Crystal  Space group  System  Functional  Remark  Calculated band gap [eV]  measured
SnPbCu2S5  P3m1, No. 156  -  rSCAN  -  0.00  -
Sr2BaO3  P-3m1, No. 164  [0001] axis strained uniaxially by -1%  HSE06@PBE  -  4.30  -
wurtzite BeO  -  (0001) plane strained biaxially by +1%, remaining dimensions unchanged  DFT (PBEsol)  -  7.23  unstrained BeO (P63mc): band gap 10.6 eV
ordered In0.5GaAl0.5O3  R3, No. 146  biaxial ε∥ = +1.2%, (0001) plane  revTPSS  -  2.53  -
TiSe2  P42/nmc, No. 137  2 GPa  DFT (r2SCAN)  doubtful: so small a gap may close between the k-points  0.03  TiSe2 (1T, normal state (1x1x1), P-3m1) at ambient pressure: band gap 0.08 eV (300 K, ARPES)
cubic CsPbF3  Pm-3m  -  HSE06+D3(BJ)  -  4.03  -
SnGeSi14  P-42m  +1.6% biaxial strain in the (001) plane  HSE06@PBE  -  0.76  -
MgGeN2  R3m, No. 160  -  GW (G₀W₀@PBE)  -  1.08  MgGeN2 (Pna21): band gap 4.28 eV (film, optical transmittance)
WZr3HfC5  R3m, No. 160  [11-20] axis strained uniaxially by -1.5%  vdW-DF-cx  -  0.00  -
ordered PbGe0.5Si0.5O4  Pm, No. 6  -  hybrid DFT (HSE06)  doubtful: the step to a band edge, which was taken from another method's bands, may not hold here  1.24  -
ordered Cd0.5Zn0.5Te0.5Se0.5  R3m, No. 160  +2.4% shear deformation between [1-100] and [0001]  HSE06@PBE  -  1.53  -
SnC7  P-43m, No. 215  -  revPBE  -  1.49  -
Pb2ScSbO6  Fm-3m, No. 225  -  HSEsol  -  3.79  -
trigonal Te  P3221  +1.6% uniaxial strain along [11-20]  DFT (PBEsol)  doubtful: the gap is so narrow that the bands may be crossed or inverted  0.02  unstrained Te (P3221): band gap 0.33 eV
ordered InSe0.5S0.5  P2/m, No. 10  -  PBE+D3  -  0.52  -
SnIn  P63/mmc, No. 194  -  DFT (LDA)  -  0.00  SnIn (phase not stated): band gap 0 eV (a metal, no gap)
HfO2  P42/nmc, No. 137  biaxial ε∥ = +1.5%, (001) plane  DFT (PBE)  -  4.32  unstrained HfO2 (phase not stated): band gap 5.8 eV
wurtzite ZnS  P63mc  started as wurtzite  HSE06@PBE  -  3.49  band gap 3.91 eV (2H, 2 K, gap at Gamma)
Sr2TiNbO6  P4/mmm  -  r2SCAN+rVV10  -  0.00  -
Ge2SiC  P3m1, No. 156  (0001) plane strained biaxially by +3%, remaining dimensions unchanged  GFN1-xTB (tight binding)  -  0.00  -
Ru4GeSi3  R3  -  DFT (LDA)  -  0.18  -
CuNaS  P4/nmm, No. 129  biaxial ε∥ = +3%, (001) plane  GW (G₀W₀@PBEsol)  -  0.86  -
Bi2SnTe4  -  two-dimensional crystal  WC  -  0.70  -
GaAl2N3  Cm  Cm order with 44% unlike pairs  HSE06@PBE  -  4.68  GaAl2N3 (alloy, P63mc): band gap 4.87 eV (film, optical transmittance and reflectance)